{"formula": "ordered In₀.₄Ga₀.₆N", "sg": "No. 160", "xc": "PET-OMAD-S (machine-learned potential)", "elastic constant C44 [GPa]": 58.27, "Poisson's ratio (Hill average)": 0.300, "Vickers hardness (empirical estimate) [GPa]": 10.75, "longitudinal speed of sound in a polycrystal [km/s]": 6.188, "transverse speed of sound in a polycrystal [km/s]": 3.310, "elastic Debye temperature [K]": 468.1}
{"formula": "ZrV", "sg": "No. 129", "xc": "rev-vdW-DF2", "volume [Å³/atom]": 17.9}
{"formula": "Si₂CGe", "sg": "No. 115", "case": "-1.5% uniaxial strain along [100], other dimensions held", "xc": "GGA-PBEsol", "remark": "without LO-TO splitting", "top optical phonon [cm-1]": 646}
{"formula": "Ga₅N₂As₂Sb", "sg": "No. 160", "xc": "GGA-PBEsol", "energy of formation [eV/atom]": 0.00}
{"formula": "Co2VSi2", "sg": "I4/mmm", "xc": "LDA (VWN)", "calculated band gap [eV]": 0.00}
{"formula": "InGa3AlN5", "sg": "R3m", "xc": "r2SCAN meta-GGA", "lowest optical phonon at the zone centre (negative if imaginary) [cm⁻¹]": 68.97}
{"formula": "BaSrAgBi", "sg": "F-43m", "case": "+4.5% biaxial strain in the (111) plane, other dimensions held", "xc": "r2SCAN meta-GGA", "energy relative to the unstrained cell [meV/atom]": 28.35, "mean in-plane stress, positive in tension [GPa]": 2.584}
{"formula": "MgHg₆Se₅Te₂", "sg": "No. 160", "case": "-2.4% biaxial strain in the (0001) plane", "xc": "HSE06 hybrid DFT", "calculated band gap [eV]": 0.00}
{"formula": "Ga2CO", "sg": "R-3m", "xc": "BEEF-vdW", "volume [Å³/atom]": 11.5}
{"formula": "bcc Na", "case": "-0.75% biaxial strain in the (111) plane", "xc": "rVV10", "remark": "doubtful: the k-mesh, or the interpolation on it, may be too coarse", "volume [Å³/atom]": 34.4, "lab value": "unstrained Na (Im-3m): volume = 37.98 Å³/atom (78 K, diffraction)"}
{"formula": "CaAs₂O₆", "sg": "No. 162", "xc": "MACE-MPA-0 (machine-learned potential)", "energy of formation [eV/atom]": -1.95}
{"formula": "ordered Na₀.₅Li₁.₅O", "sg": "No. 224", "xc": "DFT-LDA", "mean electron mass [m_e]": 0.57}